Calculated properties

We ran HSE06 on YRhN2 [R-3m] and found that its calculated E$_{g}$ (direct) is 2.45 eV. When CaMnNCl [Pmmn] is calculated with r2SCAN, the atomic volume is 17.0 Å³ per atom. We ran HSE06 on tetragonal Rb$_{2}$ZrAs$_{2}$ (rubidium zirconium arsenide) [P4$_{2}$/mcm, No. 132] and found that its calculated bandgap energy is 1.12 eV. When orthorhombic DyScSe$_{3}$ (dysprosium scandium selenide) [Pnma, No. 62] is calculated with r2SCAN+rVV10, the modulus of rigidity is 34 GPa and the Young's modulus E is 88 GPa. We ran r2SCAN on monoclinic MgAl$_{2}$Si$_{6}$ (magnesium aluminum silicide) [Pm, No. 6] and found that its density is 2.23 g/cm3, its E$_{coh}$ per atom is 4.00 eV/atom and its DOS(E$_{F}$) is 0.067 per eV per atom. We ran r2SCAN on a (001)-oriented surface of orthorhombic Ni$_{2}$GaO$_{4}$ (nickel gallium oxide) [Imma, No. 74] and found that its E$_{surf}$ is 1.27 J m⁻². When rhombohedral Zr$_{3}$B$_{4}$C [R$\bar{3}$m, No. 166] is calculated with PBEsol, the atomic volume is 10.8 Å³ per atom. We ran r2SCAN on Pt3Cu2ZnH2 [P4/mmm] and found that its net magnetization is 0.00 μ_B/atom. When monoclinic SOF$_{2}$(100) [Cm, No. 8] is calculated with r2SCAN+rVV10 (remark: perhaps lowered by a distortion), the E$_{surf}$ is 0.13 J m⁻². When tetragonal Bi$_{4}$Au$_{2}$O$_{9}$ (bismuth gold oxide) [P$\bar{4}$2$_{1}$c, No. 114] is calculated with r2SCAN, the atomic volume is 15.4 Å³ per atom. Experimentally, Bi4Au2O9 (Pbca) has a volume of 15.05 Å³/atom (diffraction). When BiRh3S6 [P-31c] is calculated with r2SCAN, the atomic volume is 21.1 Å³ per atom. When AcCd2 [Imma] is calculated with r2SCAN, the E$_{form}$ is -0.39 eV/atom. When tetragonal ZnSi$_{7}$P$_{2}$ [I$\bar{4}$m2, No. 119] is calculated with HSE06, the HSE06 minimum same-k energy spacing from the lowest conduction band to the next near the conduction band minimum (up to 5 eV) is 0.11 eV. When monoclinic TlSrMg$_{3}$V$_{3}$O$_{12}$ [C2/c, No. 15] is calculated with r2SCAN, the net magnetization is 0.00 μ_B/atom. We ran HSE06 on half-Heusler TiCoSb [F-43m] and found that its calculated E$_{g}$ (direct) is 2.39 eV. We ran r2SCAN+U on rhombohedral Mg$_{15}$CoO$_{16}$ (magnesium cobalt oxide) [R$\bar{3}$m, No. 166] and found that its modulus of rigidity is 131 GPa and its Young's modulus E is 312 GPa. We ran r2SCAN+rVV10 on Be3TeS2 [Cmc21] and found that its E$_{form}$ is -0.91 eV/atom. When rhombohedral BeGaAsTe [R3m, No. 160] is calculated with HSE06 with spin-orbit coupling where it matters, over all directions, the m$_{e}$* is 0.12 m0. When rhombohedral Zn$_{2}$SiS$_{2}$ [R3m, No. 160] (temperature: 300) is calculated with r2SCAN, the largest principal value of the r2SCAN BTE lattice thermal conductivity tensor at room temperature is 22.99 W/mK, the directionally averaged lattice thermal conductivity κ$_{l}$ at room temperature for a monoisotopic composition (Peierls–Boltzmann equation, r2SCAN) is 22.44 W/mK, the four-phonon contribution to the total scattering rate of heat-carrying phonons at room temperature (BTE, r2SCAN) is 11.2 %, the r2SCAN BTE mean free path Λ$_{50}$ at 50% thermal conductivity accumulation at room temperature is 282.0 nm, the κ$_{L}$ along a at room temperature (BTE, r2SCAN) is 22.99 W/mK and the κ$_{L}$ along b at room temperature (r2SCAN, phonon BTE) is 22.99 W/mK. We ran r2SCAN on the (01-12) surface of SrW6Br6Cl8 [R-3] and found that its VBM depth below vacuum is 6.60 eV. We ran r2SCAN+rVV10 on monoclinic CaBi$_{2}$Ta$_{2}$O$_{9}$ (calcium bismuth tantalum oxide) [C2/m, No. 12] and found that its density is 8.55 g/cm3, its formation energy ΔE$_{cp}$ relative to the most competing phases is 47 meV atom⁻¹ and its E$_{coh}$ per atom is 6.16 eV/atom. We ran r2SCAN+rVV10 on hexagonal Ac-In compound AcIn$_{3}$ [P6$_{3}$/mmc, No. 194] and found that its atomic volume is 28.8 Å³ per atom. We ran r2SCAN on Sc2BC2 [I4/mmm] and found that its E$_{form}$ is -0.70 eV/atom. When tetragonal AlZrTe (aluminum zirconium telluride) [P4/nmm, No. 129] is calculated with r2SCAN+rVV10, the E$_{form}$ is -0.70 eV/atom. When hexagonal Ti$_{3}$InC$_{2}$ (titanium indium carbide) [P6$_{3}$/mmc, No. 194] is calculated with r2SCAN, the atomic volume is 13.4 Å³ per atom. We ran HSE06 on orthorhombic Pb$_{2}$ZnO$_{3}$ (lead zinc oxide) [Cmc2$_{1}$, No. 36] and found that its net magnetization is 0.00 μ_B/atom. We ran r2SCAN+U on MoBO3 [Cmcm] and found that its density is 4.83 g/cm3 and its formation energy ΔE$_{cp}$ relative to the most competing phases is 56 meV atom⁻¹. We ran r2SCAN on a (111)-oriented surface of cubic Bi$_{2}$CdSe$_{4}$ (bismuth cadmium selenide) [Fd$\bar{3}$m, No. 227] (remark: may be polar) and found that its E$_{surf}$ is 0.47 J m⁻². We ran r2SCAN on cubic Gd$_{3}$PSe$_{3}$ [Pm$\bar{3}$m, No. 221] and found that its modulus of rigidity is 45 GPa and its Young's modulus E is 112 GPa. When a (201)-oriented surface of monoclinic Zr$_{4}$S$_{5}$ (zirconium sulfide) [C2/m, No. 12] is calculated with r2SCAN, the workfunction is 3.63 eV. When rhombohedral Be$_{3}$Al$_{9}$C$_{3}$N$_{7}$ [R3m, No. 160] is calculated with r2SCAN, the ion-clamped dielectric constant (r²SCAN) is 4.93. We ran r2SCAN on monoclinic Si$_{3}$BAs$_{5}$ [C2/m, No. 12] and found that its E$_{form}$ is -0.04 eV/atom.